Calculated properties

We ran GGA-PBEsol on monoclinic MgBe3Ge4P8 (No. 5) ((001) biaxial strain, ε = -0.75%) and found that its mean atomic volume is 18.2 Å3/atom.
We ran MACE-MPA-0 (machine-learned potential) on monoclinic Y3Al3Ta2O14 (yttrium aluminum tantalum oxide) (No. 5) and found that its mean atomic volume is 14.2 Å3/atom.
We ran GGA-PBEsol on monoclinic Ag2CdGeSSe3 (No. 8) and found that its mean atomic volume is 24.8 Å3/atom.
When cubic intermetallic LiNbCoAl (No. 216) (under uniaxial strain of -2.4% in the [110] direction) is calculated with PET-OMat-S (machine-learned potential), the mean atomic volume is 13.1 Å3/atom.
When monoclinic C3H3BrN2S3 (No. 11) ((001) biaxial strain, ε = -1%) is calculated with r²SCAN+D3(BJ), the mean atomic volume is 16.0 Å3/atom.
We ran r²SCAN on orthorhombic Mg2ZnAs2 (magnesium zinc arsenide) (No. 72) (under uniaxial strain of -3% in the [001] direction) and found that its mean atomic volume is 19.6 Å3/atom.
We ran r²SCAN+D3(BJ) on rhombohedral C6H18B3Cl6N3Pb3 (No. 161) and found that its mean atomic volume is 13.9 Å3/atom.
We ran MACE-MPA-0 (machine-learned potential) on orthorhombic intermetallic Ti7CoCu8 (No. 25) (under uniaxial strain of +1.5% in the [001] direction) and found that its mean atomic volume is 14.1 Å3/atom.
When monoclinic Ba4SiGe3 (No. 8) (under uniaxial strain of -1.6% in the [010] direction) is calculated with HSE, the mean atomic volume is 32.3 Å3/atom.
In experiments on unstrained SiC (R3m), the volume is 10.34 Å³/atom (diffraction). When 87R-SiC (No. 160) (under uniaxial strain of -1.5% in the [1-100] direction) is calculated with MACE-MPA-0 (machine-learned potential), the mean atomic volume is 10.5 Å3/atom.
When TaMo6 (Fmmm) is calculated with HSE, the mean atomic volume is 15.7 Å3/atom.
We ran r²SCAN+D3(BJ) on triclinic C14N2H6SeS (No. 1) (under an applied pressure of 6 GPa) and found that its mean atomic volume is 9.0 Å3/atom.
When tetragonal Ba2CuO2F2 (No. 139) is calculated with GGA-PBEsol, the mean atomic volume is 15.6 Å3/atom.
We ran r²SCAN on trigonal CdRhF6 (cadmium rhodium fluoride) (No. 163) and found that its mean atomic volume is 13.6 Å3/atom.
When trigonal intermetallic Ru6PtNi2 (No. 164) (under an applied pressure of 3 GPa) is calculated with HISS, the mean atomic volume is 12.7 Å3/atom.
We ran CHGNet 0.3.0 (machine-learned potential) on trigonal TlNiAlF6 (thallium nickel aluminum fluoride) (No. 149) and found that its mean atomic volume is 16.0 Å3/atom.